First-principles data

Within DFT (r2SCAN), ordered Cd0.4Hg0.6S0.2Te0.8 (Cm, no. 8) (uniaxial strain ε = -1.6% along [010]) is found to have a lowest optical phonon at the zone centre (negative if imaginary) of 15.67 cm⁻¹.
In3Ga3AlAs7 (R3m) was studied in SevenNet-l3i5 (machine-learned potential), where its lowest optical phonon at the zone centre (negative if imaginary) equals 26.46 cm⁻¹.
Within DFT-PBEsol, BeZnTe2 (P-4m2, no. 115) is found to have a theoretical smallest direct gap of 1.963 eV.
Within DD-r2SCANH, ordered Cd0.2Zn0.8S0.6Te0.4 (Imm2, no. 44) is found to have a theoretical smallest direct gap of 2.072 eV.
Nb2Se5 (C2/c, no. 15) was studied in DFT (r2SCAN), where its density equals 5.475 g/cm³, its mean distance to the nearest neighbour equals 2.427 Å, its lattice constant a equals 15.74 Å, its lattice constant b equals 6.607 Å, its lattice constant c equals 6.996 Å and its β of the conventional cell equals 104.5 °.
BeHg4S3Te2 (R3m, no. 160) was studied in DFT (r2SCAN) (remark: without LO-TO splitting), where its top optical phonon equals 455 cm-1.
ordered In0.75Al0.25Bi (R3m, no. 160) was studied in DFT (r2SCAN), where its volume equals 36.9 Å³/atom.
Within DFT-PBEsol, Ag3Sb11 (Cm, no. 8) is found to have a lowest optical phonon at the zone centre (negative if imaginary) of 15.93 cm⁻¹.
Within PET-OMat-S (machine-learned potential), YScO2S (P4mm, no. 99) is found to have a volume of 17.3 Å³/atom.
BaMgH2O2At2 (Cm, no. 8) was studied in DFT-PBEsol, where its mean electron mass equals 0.24 m_e.
ordered In0.5Al0.5N (R3m, no. 160) ((10-10) plane strained biaxially by -0.8%) was studied in DFT (r2SCAN), where its energy relative to the unstrained cell equals 1.881 meV/atom and its mean in-plane stress, positive in tension equals -2.699 GPa.
Within DFT (r2SCAN), K2NaIrH6 (Fm-3m, no. 225) ((110) plane strained biaxially by -1.6%) is found to have a volume of 12.6 Å³/atom.
Within hybrid DFT (HSE06), inverse perovskite La3InO (under uniaxial strain of +2.25% in the [110] direction, other dimensions fixed) is found to have a lowest optical phonon at the zone centre (negative if imaginary) of 78.63 cm⁻¹.
Within hybrid DFT (HSE06), La4S2TeSeH4 (C2/m, no. 12) ((010) plane strained biaxially by +0.75%) is found to have a theoretical smallest direct gap of 2.839 eV.
TiMo2B4 (Immm, no. 71) was studied in DFT-PBEsol, where its lowest optical phonon at the zone centre (negative if imaginary) equals 201.4 cm⁻¹, its electron-phonon coupling constant λ equals 0.406 and its electrons' mean free path at 300 K equals 8.352 nm.
Sr2AlAu (Amm2, no. 38) was studied in PET-OMat-S (machine-learned potential), where its lowest optical phonon at the zone centre (negative if imaginary) equals 58.10 cm⁻¹.
Within DFT (r2SCAN), K2NbRuO6 (Fm-3m, no. 225) (remark: doubtful: a missing or small moment may come from starting with too little spin, or none) is found to have an energy of formation of -2.04 eV/atom.
Within rev-vdW-DF2, MgTe (P4/nmm, no. 129) is found to have a theoretical smallest direct gap of 1.815 eV. Experimentally, MgTe (F-43m) has a band gap of 3.6 eV.
Within hybrid DFT (HSE06), TaMoCo4 (F-43m, no. 216) (remark: doubtful: a missing or small moment may come from starting with too little spin, or none) is found to have an energy of formation of 0.52 eV/atom.
Within DFT-PBEsol, KLiSO4 (F-43m, no. 216) is found to have a bulk modulus of 42 GPa.
YPdZn2Al (Imm2, no. 44) was studied in MACE-MPA-0 (machine-learned potential) (remark: without LO-TO splitting), where its top optical phonon equals 229 cm-1.
Within DFT (r2SCAN), KMgCuS2 (P2/c) (+3% shear strain between [001] and [010]) is found to have an energy relative to the unstrained cell of 1.101 meV/atom and a shear stress of 0.498 GPa.
Within hybrid DFT (HSE06), Cu3PS4 (P-43m, no. 215) is found to have a theoretical band gap of 0.92 eV.
ZrCuIn5 (P4/mmm, no. 123) was studied in DFT-PBEsol, where its lowest optical phonon at the zone centre (negative if imaginary) equals 64.58 cm⁻¹, its resistivity from phonons at 300 K (in the basal plane) equals 31.98 μΩ cm, its resistivity from phonons at 300 K (along c) equals 47.90 μΩ cm, its electron-phonon coupling constant λ equals 0.685 and its electrons' mean free path at 300 K equals 4.913 nm.